Compound & Space group & System & Theory & Remark & Result & expt. \\
\hline
CaSe2SnSr2Te2 & P2/m & strained +1.2% in shear between [001] and [010] & r2SCAN & - & strain energy per atom 0.375 meV atom⁻¹; σ_shear 0.310 GPa & - \\
Ca2Co3FeP2Si2 & C2 & - & r2SCAN & - & mean atomic volume 14.3 Å³/atom & - \\
INa2O6Sc & R-3 & - & HSE06 & - & unit-cell edge length a 5.472 Å; c lattice constant 13.44 Å; theoretical density 4.485 g cm⁻³; average distance from each atom to its closest neighbor 1.983 Å & - \\
zirconium nickel silicide ZrNiSi & I4/mmm & - & PBEsol+DMFT & - & largest screened d-shell local moment in the paramagnetic phase 0.096 Bohr magnetons; max. instantaneous d moment 1.014 Bohr magnetons; quasiparticle mass renormalization 1.220 & - \\
lithium hexafluorosilicate (Li2SiF6) & P-31m & - & r²SCAN+rVV10 & - & E_form -3.40 eV/atom & Li2SiF6 (P321): formation enthalpy = -3.317 eV/atom (298.15 K) \\
magnesium tin telluride MgSnTe2 & R-3m & pressure: 2 GPa & PET-OMAD-S (machine-learned potential) & - & mean atomic volume 27.3 Å³/atom & - \\
F8KRbSb2 & C2 & - & HISS+SOC & - & theoretical minimum direct band gap 6.325 eV & - \\
B2O6PbSi & R-3 & - & RPA@r²SCAN & - & E_form -2.45 eV/atom & - \\
Cd5S4Te & R3m & - & r2SCAN & without LO-TO splitting & highest-frequency Γ mode without LO–TO splitting 292 1/cm & - \\
francium copper chloride Fr2CuCl5 & P4/mmm & - & PBEsol & - & magnetic moment 0.07 Bohr magnetons per atom & - \\
Ge2O8SnZr & Imm2 & - & PBEsol & - & electron band mass 0.28 m0 & - \\
AuZn intermetallic & P-6m2 & - & mBEEF & - & mean atomic volume 18.4 Å³/atom & AuZn (Pm-3m): volume = 16.23 Å³/atom (diffraction) \\
MnRh2Al3 intermetallic & P4/mmm & - & r2SCAN & - & magnetic moment 0.44 Bohr magnetons per atom & - \\
tantalum tungsten molybdenum phosphide TaW2MoP4 & Pmm2 & - & PBEsol & - & bulk elastic modulus 242 GPa & - \\
AlB4N5 & I-4m2 & -1.5% (001) biaxial strain & r2SCAN & - & strain energy per atom 7.263 meV atom⁻¹; half-trace of the in-plane stress tensor (compression negative) -11.88 GPa & - \\
cesium gold phosphide Cs3Au3P2 & R-3m & +2.25% uniaxial strain parallel to [11-20] & r2SCAN & - & theoretical minimum direct band gap 1.489 eV & - \\
Br2ClNbO & C2 & - & HSE06+D3(BJ) & - & theoretical minimum direct band gap 3.213 eV; direction-averaged hole mass mh (harmonic mean) 1.716 m0; Hill-averaged shear modulus GH 12.91 GPa; isotropic Young's modulus in the Voigt–Reuss–Hill (VRH) scheme 31.56 GPa; ν (Hill average) 0.222 & - \\
CN2Si & Pmn21 & - & PBEsol+D3(BJ) & - & theoretical electronic band gap 1.52 eV & - \\
TaVPt2Al2 & P-4m2 & - & HSEsol+SOC & - & mean atomic volume 17.1 Å³/atom & - \\
Ge3PbSe2Te2 & Cm & - & r2SCAN & - & theoretical electronic band gap 0.74 eV & - \\
cesium rubidium tin oxide CsRbSn2O3 & R-3m & - & PBEsol & - & mean atomic volume 24.5 Å³/atom & - \\
HfTaW intermetallic & Imma & - & r²SCAN+SOC & - & theoretical electronic band gap 0.00 eV & - \\
AuBrCs2I2Rb2 & Cmmm & - & PET-MAD-S 1.6+D3(BJ) (machine-learned potential) & - & bulk elastic modulus 11 GPa & - \\
Br5ClCs2Li4 & I-42m & - & PET-OMAD-S (machine-learned potential) & - & transverse sound velocity vt of the polycrystalline aggregate 1.528 km s⁻¹; elastic Debye temperature θD 167.3 K & - \\